First-principles data

At the DFT (PBEsol) level, the (0001) surface of CrCo3 [P63/mmc] (5.9 Å film) (remark: doubtful) shows a magnetization M of 0.35 μB/atom.
At the HSE06 hybrid DFT level, a neutral Fe_Mg center in MgLa2FeO6 [R-3, rhombohedral] (cell size N_atoms = 40) (remark: doubtful: the run may have ended in a false, metastable or unconverged electronic or spin state) shows an electronic DOS in a window of about ±0.4 eV centered on the Fermi energy of 0.001 states/eV per atom, a net spin magnetization integrated over the cell of 12 μ_B and a largest on-site spin moment of 4.043 μ_B.
According to r2SCAN+rVV10, TaWS2Se2 [R3m] (remark: doubtful: it includes the strain energy of another functional's geometry) has an E_f of -0.92 eV per atom.
At the DFT (PBEsol) level, Cu substituting for Ni in HfNiP [P-6m2] (1 in 12) shows an electronic DOS in a window of about ±0.4 eV centered on the Fermi energy of 0.480 states/eV per atom.
According to DFT (PBEsol), MgBe3Ge4P8 [C2, monoclinic] has an E_f of -0.24 eV per atom.
At the BLYP level, MgBeCd2Te4 (010) [Cm, monoclinic] (11.0 Å thick) shows an IP of 5.13 eV.
At the EAM (force field) level, Ti3TaMo8 (001) [Immm, orthorhombic] (9.5 Å thick) shows an E_surf of 2.55 J/m².
At the r2SCAN+D3(BJ) level, a Ge_In center (site 3 of 8) in In8Te2Se3S3 [Pm, monoclinic] (site fraction 1/16) (remark: doubtful: the moment doesn't fit the electron count, so bands are partly filled on this k-mesh) shows a net spin magnetization integrated over the cell of 0.556 μ_B and a largest on-site spin moment of 0.082 μ_B.
According to r2SCAN meta-GGA, La2NiO4 [Cmce, orthorhombic] has a largest on-site spin moment of 1.659 μ_B. In the lab, La2NiO4 (Cmce) shows an ordered moment of 1.7 μB (for Ni, roughly, by neutron diffraction).
At the BEEF-vdW level, YCoSi (100) [P4/nmm, tetragonal] (9.8 Å thick) (remark: doubtful: it includes the strain energy of another functional's geometry) shows an E_surf of 1.66 J/m².
At the WC level, Cs2CaICl3 [Immm, orthorhombic] shows an E_f of -2.27 eV per atom.
At the r2SCAN meta-GGA level, MgCdHf2Bi2 [Cmcm, orthorhombic] shows an electronic DOS in a window of about ±0.4 eV centered on the Fermi energy of 0.439 states/eV per atom and a MgHfBi–CdHfBi mixing energy (I4/mmm endmembers as reference) of 3.772 meV per atom.
At the HSE06 hybrid DFT level, the (11-20) surface of TiSiC2 [P3m1] (4.9 Å film) shows a calculated VBM–CBM gap of 1.18 eV.
At the TASK level, Ag3PtF7 [Cm] shows a calculated width of the largest electronic gap close to EF of 1.953 eV and a calculated energy gap between occupied and unoccupied states of 1.953 eV.
At the rMS-RPBEl level, a (0001) thin film of YbAl2Ge2 (thickness ~14 Å, Cd replacing the outermost Al atoms) (remark: doubtful) shows an electronic DOS in a window of about ±0.2 eV centered on the Fermi energy of 0.484 states/eV per atom.
At the HSE06 hybrid DFT level, neutral interstitial vanadium in CsVI3 [P63/mmc, hexagonal] (cell size N_atoms = 30) (remark: not the ground state; doubtful: two programs disagree under PBEsol) shows a largest on-site spin moment of 2.820 μ_B.
At the DFT (PBEsol) level, Ta2WCN2 [P3m1] shows an electronic DOS in a window of about ±0.4 eV centered on the Fermi energy of 0.139 states/eV per atom.
At the SevenNet-l3i5 (machine-learned potential) level, Y6AsSb5 [C2/m, monoclinic] shows an E_f of -1.21 eV per atom.
According to r2SCAN meta-GGA, Sc4InSeS2 [P2/m, monoclinic] has an atomic volume of 20.1 A^3/atom.
According to PET-OMAD-S (machine-learned potential), V8N [P42/mnm, tetragonal] has an atomic volume of 12.1 A^3/atom.
According to MACE-MPA-0+D3(BJ) (machine-learned potential), AlInSe2 [Cm, monoclinic] has an atomic volume of 27.6 A^3/atom.
According to MS1, a Cd_Mg center (next to 9 Mg and 3 Zr) in Mg3Zr2 [R-3m, rhombohedral] (3.7% Cd doping) has an electronic DOS in a window of about ±0.4 eV centered on the Fermi energy of 0.734 states/eV per atom.
At the r2SCAN meta-GGA level, a neutral V_S center (site 5 of 5) in Cd6S5Te [Cm, monoclinic] (cell size N_atoms = 36) shows a mean outward NN displacement Δr around the defect of -0.237 Å and a max. displacement of host atoms of 0.665 Å.
According to r2SCAN meta-GGA, a neutral B_i center in W3CoB3 [Cmcm, orthorhombic] (42-atom supercell, referenced to the pure elements) has a ΔEf of 3.88 eV.
At the r2SCAN meta-GGA level, S substituting for Br in Ag3Br2Cl2 [P-1] (1 in 10) shows an electronic DOS in a window of about ±0.4 eV centered on the Fermi energy of 0.465 states/eV per atom.
At the DFT (PBEsol) level, Nb5Cr4Al [P4/mmm] shows an E_f of 0.02 eV per atom.
At the DFT (PBEsol) level, a Zr_Ta center in KTaO3 [C2/m, monoclinic] (site fraction 1/6) shows a net spin magnetization integrated over the cell of 1 μ_B and a largest on-site spin moment of 0.431 μ_B.
According to N12, Sn2SiGe4C [Pm] has a calculated VBM–CBM gap of 0.00 eV.
At the HSE06 hybrid DFT level, Co3IrPt4Si4 [I-42m, tetragonal] (remark: doubtful: it includes the strain energy of another functional's geometry) shows an E_f of -0.49 eV per atom.
At the DFT-LDA level, a (111) film of Hf3Si (about 7 Å thick, with Nb for the outermost Hf) shows a calculated VBM–CBM gap of 0.00 eV.
At the r2SCAN meta-GGA level, a Ta_Y center in YPdZn4 [F-43m, cubic] (site fraction 1/4) shows a length of lattice vector a of 7.223 Å, a mean distance between the dopant and its 16 nearest neighbours of 2.964 Å and an atomic volume change ΔΩ/Ω0 of -2.791 %.
At the PBEsol+DMFT level, ScFeGe [I4/mmm, tetragonal] shows a highest long-lived on-site d-electron moment in the paramagnetic (PM) phase of 0.328 μ_B and a largest instantaneous d-shell magnetic moment of 1.734 μ_B.